## β-GaS [P63/mmc], +1.5% uniaxial strain along [0001]
vdW-DF-C09 results
calculated minimum direct band gap: 1.616 eV
experimental value: unstrained GaS (P63/mmc): smallest direct gap 3.05 eV

## HfTiMnRh [P4mm]
r2SCAN+rVV10 results
electronic DOS in a window of about ±0.2 eV centered on the Fermi energy: 0.224 states/eV per atom
average Fermi velocity: 3.938 10⁵ m/s

## NbGaF6 [R-3]
LDA (VWN) results
calculated electronic band gap: 3.4 eV

## SnGeSSe [R3m]
GGA-PBEsol results
remark: doubtful: it relaxed to a cell whose proportions differ from the given one's by over 8%; without LO-TO splitting
highest-frequency Γ mode without LO–TO splitting: 205 cm⁻¹

## Li2Ca2Br5Cl [P1]
r²SCAN results
average nearest-neighbor distance around Br (CN = 4): 2.845 Å

## TiNbMn4 [F-43m]
r²SCAN results
remark: doubtful
ρ_calc: 7.435 g/cm3
average distance from each atom to its closest neighbor: 2.559 Å
a: 6.855 Å
avg. NN distance at the Mn site (6 neighbors): 2.423 Å

## TaGe [I41md]
r2SCAN+SOC results
electronic DOS in a window of about ±0.2 eV centered on the Fermi energy: 0.801 states/eV per atom
average Fermi velocity: 2.270 10⁵ m/s

## zinc-blende cadmium(II) telluride [F-43m], +3% [001]/[110] shear strain
HSE results
calculated minimum direct band gap: 1.423 eV
E_strain: 2.035 meV atom⁻¹
σ_shear: 0.614 GPa
experimental value: unstrained CdTe (F-43m): band gap 1.44 eV

## Zn4SSe2Te [Amm2]
BEEF-vdW results
formation energy from the elements: -0.7 eV atom⁻¹

## LaLuNi6Cu4 [P6/mmm]
LDA (VWN) results
remark: doubtful: it includes the strain energy of another functional's geometry
enthalpy of mixing ΔH_mix from the P6/mmm end members LaNi3Cu2 and LuNi3Cu2: 5.467 meV atom⁻¹

## Zn2Mg2SeTe3 [R3m]
GGA-PBEsol results
single-crystal elastic constant C13: 28.21 GPa
single-crystal elastic constant C33: 78.60 GPa
single-crystal elastic constant C44: 12.97 GPa
Voigt-Reuss-Hill Poisson ratio ν_VRH: 0.333
aggregate compressional wave velocity VP: 3.823 km s⁻¹
transverse wave speed cT in a polycrystalline solid: 1.915 km s⁻¹

## Pb4SSe2Te [R3m]
r2SCANh results
atomic volume: 30 A^3/atom

## Ti3NbC4 [R-3m]
SevenNet-0 (machine-learned potential) results
G_VRH: 141.6 GPa
E_Hill: 361.4 GPa
single-crystal elastic constant C11: 449.0 GPa
single-crystal elastic constant C12: 168.2 GPa
single-crystal elastic constant C13: 192.2 GPa
single-crystal elastic constant C33: 420.8 GPa
experimental value: Ti0.75Nb0.25C (alloy, Fm-3m): Young's modulus 497 GPa (nanoindentation)

## HfNiCuIn [F-43m]
HISS results
calculated electronic band gap: 0.0 eV

## NaSbSSe [R3m]
PET-OMAD-S (machine-learned potential) results
bulk elastic modulus: 39 GPa

## magnesium metasilicate [Ibam]
GGA-PBEsol results
calculated electronic band gap: 4.3 eV
experimental value: MgSiO3 (enstatite, Pbca): band gap 8.8 eV (300 K, normal-incidence specular reflectance)

## Tl3SO4F [P-43m]
HSE results
calculated electronic band gap: 3.5 eV

## Zr2Pt2Se7Te [P3m1]
r2SCAN+rVV10 results
atomic volume: 24 A^3/atom

## Ca3GeO5 [P-43m]
TM results
calculated minimum direct band gap: 2.554 eV

## HfNi2B2 [Fmmm]
PBEsol+DMFT results
maximum dynamically screened moment of a d shell in the paramagnetic state: 0.086 Bohr magnetons
highest instantaneous on-site magnetic moment of the d electrons: 1.075 Bohr magnetons
quasi-particle mass in units of the bare band mass: 1.186

## ordered MgCl1.5Br0.5 [Pmm2]
HSE06+D3(BJ) results
formation energy from the elements: -1.9 eV atom⁻¹

## ZrTeS4 [P2/m]
PET-MAD-S 1.6+D3(BJ) (machine-learned potential) results
lowest q = 0 optical phonon frequency ν_opt (minus sign if imaginary): 38.04 cm⁻¹

## Rb2TeBr4I2 [I4/m]
SOGGA11 results
average electron effective mass: 1.02 mₑ

## Mg2ZrO4 [Imma]
MACE-MPA-0 (machine-learned potential) results
formation energy from the elements: -3.1 eV atom⁻¹

## Li2SrTiO4 [I-42m], using the Li2BaTiO4 cell parameters
r²SCAN results
static εr: 12

## Na2GeBr2Cl2 [Cmmm], +2% uniaxial strain along [010]
PBE0 results
calculated minimum direct band gap: 4.563 eV

## ordered Zn0.25Cd0.75Te [P3m1]
PET-OMAD-S+D3(BJ) (machine-learned potential) results
atomic volume: 31 A^3/atom

## Pb3Ge3S2Se2Te2 [Cm]
r²SCAN results
atomic volume: 28 A^3/atom

## AuGeAs2 [C2/m], external pressure of 5 GPa
AM05 results
atomic volume: 18 A^3/atom

## Al4Se3O2 [C2/m]
PET-MAD-S 1.6 (machine-learned potential) results
atomic volume: 16 A^3/atom

## InGa3As4 [Pm]
LDA results
remark: doubtful: it includes the strain energy of another functional's geometry
formation energy from the elements: -0.3 eV atom⁻¹

## CuZnGe [F-43m]
vdW-DF3-opt1 results
lowest q = 0 optical phonon frequency ν_opt (minus sign if imaginary): 146.0 cm⁻¹